## Si (space group C2/m)
Tersoff (force field) results
volume per atom: 21.0 Å^3/atom
experiment: Si (Fd-3m): volume = 20.02 Å³/atom (298 K, diffraction)